Calculated properties

ordered Zr0.75Ti0.25O2(110) surface (space group No. 121) / r2SCAN+rVV10 / surface energy per unit area 1.8 J m⁻²
orthorhombic beryllium silicon nitride / DFT (r2SCAN) / cell volume per atom 8 Å³/atom [expt.: volume = 8.36 Å³/atom (diffraction)]
AuCa (space group No. 63) / DFT (r2SCAN) / magnetic moment 0.0 μ_B/atom
sodium cuprate(III) (space group No. 63), temperature: 300, mass of: Na, mass: 39.1 / Boltzmann equation in the hybrid HSE06, with Na's mass set to 39.1 / wave-like tunneling fraction of κ_L at 300 K from the HSE06 Boltzmann transport equation with one element's atomic mass altered 5.81 % / relative contribution of four-phonon processes to the scattering of heat-carrying modes at 300 K, from the HSE06 Boltzmann transport equation with the atomic mass of one element modified 16.6 % / MFP above which phonons carry half of the heat at 300 K (HSE06 Boltzmann transport, mass of one element altered) 6.3 nm / lattice thermal conductivity along the a axis at 300 K from the Boltzmann transport equation using HSE06, with the mass of one element altered 2.46 W/m-K / κ_ph,b (300 K, HSE06 BTE, modified mass for one atomic species) 3.40 W/m-K / HSE06 phonon thermal conductivity in the c direction at 300 K from the Boltzmann transport equation with the mass of one atomic species changed 14.29 W/m-K
BaTi2Ge2Te3 (space group Cmcm), spin-orbit: if heavy / the Boltzmann equation for a metal (on r2SCAN's electron-phonon coupling, with PBEsol's spin-orbit correction) / resistivity due to phonon scattering at 300 K, calculated with the r2SCAN functional and any correction for spin-orbit interaction 32.11 μΩ·cm / electrical resistivity due to phonon scattering at 300 K along the least resistive direction 20.12 μΩ·cm / maximum-to-minimum directional resistivity ratio 51.65 / conduction-electron mean free path at 300 K calculated with r2SCAN plus any correction for spin-orbit interaction 14.6 nm / Drude relaxation time at 300 K (r2SCAN, with any spin-orbit correction) 27.9 fs / 300 K resistivity of 8-nm-wide square nanowires from r2SCAN, corrected for spin-orbit interaction where applicable 31.0 μΩ·cm
LiCuO2 (space group C2/m) / DFT (r2SCAN) / calculated minimum direct energy gap 1.13 eV
HfLa2O5 (space group No. 62) / DFT (r2SCAN) / B_0 123 GPa
Ir2Sb2TiZr (space group No. 115) / hybrid DFT (HSE06) / magnetic moment 0.0 μ_B/atom
Ag2Ba(11-22) surface (space group No. 191) / DFT (r2SCAN) / surface energy per unit area 0.6 J m⁻²
Cu2ZnTiS4 (space group I-4), temperature: 600, bands: hse06, doping: 21 / Boltzmann transport with scattering in proportion to the density of states (r2SCAN's bands fitted to HSE06's, with spin-orbit coupling) / S (n-type, 10²¹ cm⁻³, 600 K, 1/τ ∝ DOS) -8 μV/K / Seebeck coefficient at 600 K and a hole concentration of 10²¹ cm⁻³ with a scattering rate proportional to the density of states 128 μV/K
NbS4 (space group P-1), no spin / vdW-DF3-opt2 / formation energy -0.7 eV atom⁻¹
AsSc2Se (space group No. 123) / r2SCAN, from the Fermi surface / direction-averaged plasma frequency 4.63 eV
RuSiTi (space group No. 62) / time-dependent r2SCAN / main EELS peak energy (TDDFT) 21.7 eV
Au2CdS4Si (space group No. 122) / r2SCANh / ε_s 6
RbBaTiTaO6 (space group R3m) / DFT (r2SCAN) / max. k_t² 55.4 % / largest e_33 over all crystal orientations 7.49 C m⁻² / piezoelectric voltage coefficient g_33 along the direction of its maximum 135.3 mV m/N / hydrostatic piezoelectric coefficient d_h 27.4 pC/N / minimum principal piezoelectric strain coefficient for a field along the polar axis 7.1 pC/N / largest squared coupling factor of the thickness-shear mode 97.2 %
TlSbO2 (space group C2/c) / DFT (r2SCAN) / B_0 20 GPa